Q: What does DFT (PBEsol) give for Li₂SiSeO₆ [R3] (remark: without LO-TO splitting)?
A: The top optical phonon is 749 cm⁻¹.

Q: What does PET-OMat-S (machine-learned potential) give for intermetallic HfIr₆Sn [P4/mmm] (remark: without LO-TO splitting)?
A: The top optical phonon is 178 cm⁻¹.

Task: estimate the PET-OMat-S (machine-learned potential) result for intermetallic Ti₄CrCu₃ [P4/mmm] (remark: without LO-TO splitting).
Answer: top optical phonon 271 cm⁻¹

Task: estimate the SevenNet-0 (machine-learned potential) result for BaSrAu₂S₂F₂ [P4mm] (remark: without LO-TO splitting).
Answer: top optical phonon 288 cm⁻¹

Q: What does PET-OMat-S+D3(BJ) (machine-learned potential) give for Zn2Hg3Te5 [I-4m2] (remark: without LO-TO splitting)?
A: The top optical phonon is 182 cm⁻¹.

Task: estimate the DFT (PBEsol) result for MnCoF₆ (manganese cobalt fluoride) [R3̄] (remark: not the ground state; without LO-TO splitting).
Answer: top optical phonon 556 cm⁻¹

Task: estimate the DFT (r2SCAN) result for UAs₂O₆ [P3̄m1] (remark: without LO-TO splitting).
Answer: top optical phonon 685 cm⁻¹

Q: What does PET-OMat-S (machine-learned potential) give for TaWIr3Co3 [Amm2] (remark: without LO-TO splitting)?
A: The top optical phonon is 246 cm⁻¹.

Task: estimate the MACE-MPA-0 (machine-learned potential) result for intermetallic RuPd₃ [Pm3̄m] (remark: without LO-TO splitting).
Answer: top optical phonon 189 cm⁻¹

Q: What does SevenNet-l3i5 (machine-learned potential) give for V₅MoC₄ (vanadium molybdenum carbide) [P4/m] (remark: without LO-TO splitting)?
A: The top optical phonon is 647 cm⁻¹.

Task: estimate the EAM (force field) result for C15 ZrCo₂ (+1% biaxial strain in the (001) plane) (remark: without LO-TO splitting).
Answer: top optical phonon 373 cm⁻¹

Q: What does DFT (PBEsol) give for MgTi4Ag2Zn [R-3m] (remark: without LO-TO splitting)?
A: The top optical phonon is 296 cm⁻¹.

Q: What does DFT (PBEsol) give for MgZr₄N₅ (magnesium zirconium nitride) [I4/m] (remark: without LO-TO splitting)?
A: The top optical phonon is 546 cm⁻¹.

Q: What does SevenNet-l3i5 (machine-learned potential) give for IrTi7 [I4/mmm] (remark: doubtful: it relaxed to a cell whose proportions differ from the given one's by over 8%; without LO-TO splitting)?
A: The top optical phonon is 188 cm⁻¹.

Task: estimate the DFT (r2SCAN) result for MgAu5Hg2 [I4/mmm] (remark: without LO-TO splitting).
Answer: top optical phonon 225 cm⁻¹

Q: What does EAM (force field) give for intermetallic FeCo₉Ni₂ [P3m1] (remark: without LO-TO splitting)?
A: The top optical phonon is 317 cm⁻¹.

Task: estimate the MACE-MPA-0 (machine-learned potential) result for Cu₂HgSnS₂Te₂ [Fmm2] (remark: without LO-TO splitting).
Answer: top optical phonon 258 cm⁻¹

Task: estimate the MACE-MPA-0+D3(BJ) (machine-learned potential) result for SrCuInS₃ (strontium copper indium sulfide) [Cmcm] (remark: without LO-TO splitting).
Answer: top optical phonon 284 cm⁻¹

Q: What does PET-OMAD-S (machine-learned potential) give for BaC2 [C2/m] (remark: without LO-TO splitting)?
A: The top optical phonon is 1845 cm⁻¹.
Experimentally, BaC2 (I4/mmm) has a highest zone-centre phonon of 1832 cm⁻¹ (powder).

Q: What does DFT (PBEsol) give for intermetallic W₃Ir [Pm3̄n] (remark: without LO-TO splitting)?
A: The top optical phonon is 265 cm⁻¹.

Q: What does DFT (PBEsol) give for intermetallic FePt₁₂In₃ [P4/mmm] (remark: without LO-TO splitting)?
A: The top optical phonon is 205 cm⁻¹.

Q: What does DFT (PBEsol) give for MnPt2Co3 [C2/m] (remark: without LO-TO splitting)?
A: The top optical phonon is 272 cm⁻¹.

Task: estimate the PET-OMat-S (machine-learned potential) result for intermetallic W₃CoNi₄ [P4/mmm] (remark: without LO-TO splitting).
Answer: top optical phonon 238 cm⁻¹

Q: What does SevenNet-l3i5+D3(BJ) (machine-learned potential) give for C₄H₁₂Br₄FeAs [F4̄3m] (remark: without LO-TO splitting)?
A: The top optical phonon is 3067 cm⁻¹.

Task: estimate the DFT (PBEsol) result for CaZrPb₂O₆ (calcium zirconium lead oxide) [P4mm] (remark: without LO-TO splitting).
Answer: top optical phonon 713 cm⁻¹

Task: estimate the hybrid DFT (HSE06) result for intermetallic ScAgZnAl [F4̄3m] (remark: without LO-TO splitting).
Answer: top optical phonon 238 cm⁻¹

Task: estimate the PET-OMat-S (machine-learned potential) result for PbZnSe₂ (lead zinc selenide) [P4/mmm] (remark: without LO-TO splitting).
Answer: top optical phonon 135 cm⁻¹

Q: What does SevenNet-l3i5 (machine-learned potential) give for intermetallic BaY₂Hg₄ [Immm] (remark: without LO-TO splitting)?
A: The top optical phonon is 117 cm⁻¹.

Task: estimate the hybrid DFT (HSE06) result for intermetallic TiRh₂Al₅ [P2/m] (remark: without LO-TO splitting).
Answer: top optical phonon 426 cm⁻¹

Q: What does MACE-MPA-0 (machine-learned potential) give for ZrAgSi [I4/mmm] (remark: without LO-TO splitting)?
A: The top optical phonon is 285 cm⁻¹.

Q: What does DFT (r2SCAN) give for NiAs-type TiSb [P6₃/mmc] (remark: without LO-TO splitting)?
A: The top optical phonon is 240 cm⁻¹.

Q: What does optB88-vdW give for Sr2Te3 [P-1] (remark: without LO-TO splitting)?
A: The top optical phonon is 134 cm⁻¹.